CrCu₂F₆ in P4₂/mnm; PBE+U; lattice constant a 4.788 Å; lattice constant c 9.649 Å
CdHgSeTe in P3m1; GGA-PBEsol; lattice constant a 4.466 Å; lattice constant c 7.305 Å; density 6.837 g/cm³; mean distance to the nearest neighbour 2.690 Å
cubic rubidium trifluorozincate, (111) plane strained biaxially by +0.5%; GGA-PBE; lattice constant a 4.197 Å; density 4.670 g/cm³; mean distance to the nearest neighbour 2.270 Å; shortest distance from Rb to its first shell of neighbours 2.959 Å; longest distance from Rb to its first shell of neighbours 2.976 Å; strain normal to the (111) plane -0.372 % [experimental value: unstrained RbZnF3 (cubic perovskite, Pm-3m): a = 4.11 Å (low-temperature phase)]
In2GaAlO6 in P-6m2, -0.5% biaxial strain in the (0001) plane; GGA-PBE; lattice constant a 3.312 Å; lattice constant c 12.18 Å; density 6.061 g/cm³; mean distance to the nearest neighbour 1.983 Å; shortest distance from Al to its first shell of neighbours 1.893 Å; longest distance from Al to its first shell of neighbours 1.912 Å
1T-PtSe2 in P-3m1, +1% uniaxial strain along [0001]; PBE+D3(BJ); lattice constant a 3.766 Å; lattice constant c 4.868 Å; density 9.806 g/cm³; mean distance to the nearest neighbour 2.526 Å; shortest distance from Se to its first shell of neighbours 2.526 Å; longest distance from Se to its first shell of neighbours 2.526 Å [experimental value: unstrained PtSe2 (Cd(OH)2 type, P-3m1): a = 3.728, c = 5.081 Å (293 K, X-ray powder diffraction); unstrained PtSe2 (P-3m1): density 9.53 g/cm³]
LiYAgP2 in Pmmm; GGA-PBEsol; lattice constant a 3.852 Å; lattice constant b 3.905 Å; lattice constant c 5.563 Å; density 5.272 g/cm³; mean distance to the nearest neighbour 2.502 Å; shortest distance from P to its first shell of neighbours 2.215 Å
Hf₂O₉SnSr₃ in P-3m1, (0001) plane strained biaxially by -1.6%; GGA-PBEsol; lattice constant a 5.683 Å; lattice constant c 7.169 Å; density 7.309 g/cm³; mean distance to the nearest neighbour 2.191 Å; shortest distance from Hf to its first shell of neighbours 2.030 Å; longest distance from Hf to its first shell of neighbours 2.033 Å
V2TaNbO8 in Immm, -0.8% uniaxial strain along [001]; GGA-PBE; lattice constant a 6.059 Å; lattice constant b 6.617 Å; lattice constant c 6.679 Å; density 6.247 g/cm³; mean distance to the nearest neighbour 2.000 Å; shortest distance from V to its first shell of neighbours 1.995 Å
wurtzite aluminium nitride; GGA-PBE; lattice constant a 3.136 Å; lattice constant c 5.028 Å; density 3.179 g/cm³; mean distance to the nearest neighbour 1.906 Å; shortest distance from N to its first shell of neighbours 1.906 Å; longest distance from N to its first shell of neighbours 1.918 Å [experimental value: a = 3.112, c = 4.982 Å (wurtzite), density 3.3 g/cm³ (ceramic, AlN > 97%)]
lithium bromide, two-dimensional structure; GGA-PBEsol (remark: doubtful); lattice constant a 4.278 Å
ordered Sc₀.₈Al₀.₂N in I4/m; GGA-PBEsol; lattice constant a 6.939 Å; lattice constant c 4.423 Å; density 4.318 g/cm³; mean distance to the nearest neighbour 2.154 Å
gadolinium copper oxide in I4/mmm, (001) plane strained biaxially by -3%; GGA-PBE; lattice constant a 3.795 Å; lattice constant c 12.17 Å; density 8.379 g/cm³; mean distance to the nearest neighbour 2.103 Å; shortest distance from Cu to its first shell of neighbours 1.897 Å; longest distance from Cu to its first shell of neighbours 1.897 Å [experimental value: unstrained Gd2CuO4 (I4/mmm): a = 3.892, c = 11.878 Å (295 K, X-ray diffraction)]